Simulation summary

Q: What does MS1 give for Ba3SrO4 (space group Amm2)?
A: The effective mass of electrons is 0.47 m_0.

Q: What does BEEF-vdW give for Rh3Co5 (space group Pmm2)?
A: The average DOS within approximately ±0.2 eV of the Fermi level is 1.155 states/eV per atom, the spin polarization near the Fermi level is -12.49 % and the largest atomic spin magnetic moment is 1.793 μB.

Q: What does PBEsol give for Mg4Hf4Cu3AgZn4 (space group P-43m)?
A: The V/N is 16.4 Å³ per atom.

Q: What does HSE12 give for ZrMoSnSe6 (space group P3m1)?
A: The calculated band gap Eg is 0.00 eV.

Q: What does LDA give for NbCu2 (space group Immm)?
A: The average DOS within approximately ±0.2 eV of the Fermi level is 0.493 states/eV per atom and the ⟨vF⟩ is 4.137 10⁵ m/s.

Q: What does PBEsol give for Nb2CrSi6 (space group C222)?
A: The calculated band gap Eg is 0.00 eV.

Q: What does HSE06 give for PuRuB4 (space group Cmmm) (ε_[010] = +3%, uniaxial) (remark: not the ground state)?
A: The average DOS within approximately ±0.4 eV of the Fermi level is 0.126 states/eV per atom, the spin polarization near the Fermi level is 22.84 % and the largest atomic spin magnetic moment is 4.442 μB.

Q: What does MS0 give for ordered Mg0.25Hg0.75Se0.75Te0.25 (space group P3m1) (-1.5% equibiaxial strain in (11-20))?
A: The V/N is 29.4 Å³ per atom.

Q: What does HSE06 give for TiWAl10 (space group P312)?
A: The calculated band gap Eg is 0.00 eV.

Q: What does PET-MAD-S 1.6 (machine-learned potential) give for ZrAuAl (space group Imma)?
A: The V/N is 17.9 Å³ per atom.

Q: What does PET-OMat-S (machine-learned potential) give for AgCo4 (space group I4/m) (-3% equibiaxial strain in (001))?
A: The V/N is 12.0 Å³ per atom.

Task: estimate the AM05 result for Zn2LuSbO6 (space group C2/m).
Answer: hole effective mass (harmonic mean over directions) 1.085 m_0

Task: estimate the PET-OMAD-S+D3(BJ) (machine-learned potential) result for C5H5Br5 (space group P2_1/c) (remark: without LO-TO splitting).
Answer: highest-frequency Γ mode without LO–TO splitting 3041 cm⁻¹

Task: estimate the HSE06 result for TiMo5NiPt (space group Pmm2).
Answer: V/N 14.8 Å³ per atom

Task: estimate the BLYP result for PdNi4Cu4In3 (space group P3m1) (at 6 gigapascals).
Answer: calculated band gap Eg 0.00 eV

Task: estimate the HSE06 result for Ta3Co7NiAl (space group P3m1).
Answer: average DOS within approximately ±0.4 eV of the Fermi level 0.383 states/eV per atom, spin polarization near the Fermi level -0.78 % and largest atomic spin magnetic moment 2.101 μB

Task: estimate the HSE06 result for PdNiPtSi2 (space group Pmc21) (-1.2% biaxial strain in the (100) plane).
Answer: average DOS within approximately ±0.2 eV of the Fermi level 0.103 states/eV per atom, E_strain 2.187 meV per atom and average in-plane normal stress (+ tensile, − compressive) -2.252 GPa

Task: estimate the PBEsol+DMFT result for Ti5Pt4Au (space group P4/mmm).
Answer: largest screened d-shell local moment in the paramagnetic phase 0.332 μB, largest instantaneous d-shell magnetic moment 1.666 μB and quasiparticle mass enhancement 1.294

Q: What does HSE06 give for CaV2O6 (space group C2/m) (-1% uniaxial strain along [010])?
A: The calculated minimum direct band gap is 4.648 eV, the E_strain is 0.756 meV per atom and the uniaxial stress (tension positive) is -1.478 GPa.

Q: What does r²SCAN+SOC give for Mo4AuGeC2 (space group P-6m2)?
A: The average DOS within approximately ±0.2 eV of the Fermi level is 0.542 states/eV per atom.

Task: estimate the PBEsol+DMFT result for MoTlO4 (space group Cmmm).
Answer: largest screened d-shell local moment in the paramagnetic phase 0.880 μB and largest instantaneous d-shell magnetic moment 1.659 μB

Q: What does HSE06 give for ordered Ba0.5Sr0.5TiO3 (space group P4/mmm)?
A: The calculated minimum direct band gap is 3.474 eV.
Experimentally, Ba0.5Sr0.5TiO3 (alloy, Pm-3m) has a smallest direct gap of 3.96 eV (film, optical transmittance).

Task: estimate the LDA result for CsCl-type CoSi (space group Pm-3m) (ferromagnetically ordered).
Answer: magnetization M 0.26 μB per atom

Task: estimate the HSE06 result for FeRh4ZnPb2 (space group P4/mmm).
Answer: calculated band gap Eg 0.00 eV

Task: estimate the r²SCAN+D3(BJ) result for TiMo3S6Te2 (space group P3m1) (+1.6% equibiaxial strain in (0001)).
Answer: average DOS within approximately ±0.4 eV of the Fermi level 0.230 states/eV per atom, E_strain 6.649 meV per atom and average in-plane normal stress (+ tensile, − compressive) 3.439 GPa

Q: What does r2SCAN give for CaMg2Ir (space group Cmcm)?
A: The calculated band gap Eg is 0.00 eV.

Q: What does OFR2 give for InSb4Te7 (space group P-3m1) (+1.6% biaxial strain in (0001), no Poisson relaxation)?
A: The average DOS within approximately ±0.4 eV of the Fermi level is 0.259 states/eV per atom.

Task: estimate the r²SCAN+D4 result for ZnAs2 (space group P-3m1) (remark: doubtful: it includes the strain energy of another functional's geometry).
Answer: formation energy from the elements 0.10 eV atom⁻¹
Experimentally, ZnAs2 (P21/c) has a formation enthalpy of -73.61 kJ/mol (emf of a molten-salt cell).

Task: estimate the HSE06+D3 result for C16H12N8Se2 (space group P-1).
Answer: calculated minimum direct band gap 2.872 eV

Q: What does HSE06 give for CmO2 (space group Fm-3m) (-1.5% biaxial strain in the (111) plane, other dimensions held)?
A: The largest atomic spin magnetic moment is 6.010 μB.

Q: What does PBEsol give for In5AlP5As (space group P3m1)?
A: The hole effective mass (harmonic mean over directions) is 0.161 m_0.

Q: What does r2SCAN give for Sr2LuO3F (space group P4/nmm) (with the lattice vectors of Sr2ScO3F)?
A: The calculated minimum direct band gap is 3.356 eV.